| Formula | Space group | Case | Functional | Remark | Result | measured |
|---|---|---|---|---|---|---|
| ordered CdSe0.25Te0.75 | P4/mmm | - | MACE-MPA-0 (machine-learned potential) | - | average volume per atom 28 A^3/atom | - |
| Zn3Sb2 | Pn-3m | P = 1.5 GPa | PBE+D3(BJ) | doubtful | D(E) averaged from about 0.2 eV below to about 0.2 eV above E_F 0.247 states/eV per atom | - |
| InGaS3 | Cm | +1.5% biaxial strain in the (010) plane | HSE06@PBE | - | theoretical energy gap 1.8 eV | unstrained InGaS3 (P61): band gap 2.73 eV (imaging spectroscopic ellipsometry) |
| PbGeF8 | C2/m | - | PBE+D3(BJ) | without LO-TO splitting | highest phonon wavenumber at q = 0 (without LO–TO splitting) 742 cm⁻¹ | - |
| cubic SrTiO3 | - | +1% biaxial strain parallel to (001) | PBEsol+SOC | - | theoretical energy gap 1.8 eV | unstrained SrTiO3 (perovskite, Pm-3m): band gap 3.26 eV |
| TiSiO4 | P-3m1 | - | DFT-r2SCAN | - | average volume per atom 20 A^3/atom | - |
| Cr3NiPb4 | P-3m1 | - | SevenNet-l3i5 (machine-learned potential) | - | elastic constant C44 38.50 GPa; Poisson's ratio (Hill) 0.366; polycrystalline P-wave velocity 2.904 km s⁻¹; aggregate shear-wave velocity V_S 1.334 km s⁻¹; Debye temperature from elastic wave velocities 157.2 K | - |
| Ta2CN | P3m1 | -3% biaxial strain parallel to (0001) | DFT-r2SCAN | - | theoretical energy gap 0.0 eV | - |